DFT results

| compound | symmetry | system | theory | calculated energy gap [eV] | lab value |
|---|---|---|---|---|---|
| GeSn3O4 | Amm2, No. 38 | - | DFT-HSE06 | 0.57 | - |
| Sc2AsSe | R-3m, No. 166 | - | DFT (LDA) | 0.00 | - |
| Ca2CdTeO6 | R3, No. 146 | - | DFT-HSE06 | 3.78 | Ca2CdTeO6 (P21/c): band gap = 3.9 eV (powder, diffuse reflectance) |
| beryllium selenide | P42/mnm, No. 136 | +1% [001] uniaxial strain | DFT-HSE06 | 3.75 | unstrained BeSe (F-43m): band gap = 4.2 eV |
| CdHg4Se3Te2 | Imm2, No. 44 | ε_biax = -0.8% in the (001) plane | DFT-PBEsol | 0.00 | - |
| TiMo3S2Se6 | P3m1 | -4.5% biaxial strain in the (0001) plane, other dimensions held | DFT (LDA) | 0.00 | - |
| TaNbPd4 | Pmmm, No. 47 | - | optB88-vdW | 0.00 | - |
| CaBiAlO4 | C2/m, No. 12 | - | DFT-r2SCAN | 3.95 | - |
| YScInN3 | P3m1, No. 156 | ε_biax = -3% in the (0001) plane | DD-RSH-CAM | 2.02 | - |
| Ru3PtGeSi3 | P4mm, No. 99 | - | DFT-r2SCAN | 0.00 | - |
| MgCu2SnSe3Te | Cm, No. 8 | - | DFT-HSE06 | 0.95 | - |
| Heusler FeCo2Ga | - | ε_biax = +2.4% in the (001) plane | DFT-HSE06 | 0.00 | unstrained FeCo2Ga (Fm-3m): band gap = 0 eV (metallic, no gap) |
| Zn2SSe | P3m1, No. 156 | pressure: 4 GPa | DD-r2SCANH | 3.26 | - |
| ZnTe | F-43m | +0.5% uniaxial strain along [111] | DFT-PBEsol | 1.21 | unstrained ZnTe (cubic, F-43m): band gap = 2.25 eV (300 K) |
| AlB4N5 | I-4m2, No. 119 | ε_biax = -2.25% in the (001) plane | M06-2X | 7.40 | - |
| Fe3GaAl2 | P4/mmm, No. 123 | -3.6% (001) biaxial strain, out-of-plane dimension fixed | PBEsol+SOC | 0.00 | - |
| HfZrIr2As2 | P-4m2 | - | BEEF-vdW | 0.00 | - |
| YTiIrZn | F-43m | - | DFT-HSE06 | 0.00 | - |
| Mo2CoB2 | Immm, No. 71 | ε_biax = +1% in the (001) plane | vdW-DF-cx | 0.00 | - |
| In2AlBP4 | Amm2, No. 38 | - | DFT-HSE06 | 1.01 | - |
| KSbO2 | C2/c, No. 15 | - | DFT-HSE06 | 3.01 | - |
| PtTeClF | P-1, No. 2 | - | DFT-HSE06 | 2.22 | - |
| Sn3Pb2Si3 | Amm2, No. 38 | - | r2SCAN+rVV10+SOC | 0.00 | - |
| wurtzite BeO | P63mc | - | DFT-HSE06 | 9.52 | band gap = 10.6 eV |